First-principles data

[an estimate of Eu²⁺'s light (r²SCAN+U ΔSCF and a learned potential's force constants)] SrS2 in I4/mcm: estimated Stokes shift of Eu²⁺ = 0.21 eV, estimated width of Eu²⁺'s emission band at 300 K = 177 meV
[an estimate of Eu²⁺'s light (r²SCAN+U ΔSCF and a learned potential's force constants)] CaMgSiS4 in #62: estimated Stokes shift of Eu²⁺ = 0.27 eV, estimated width of Eu²⁺'s emission band at 300 K = 209 meV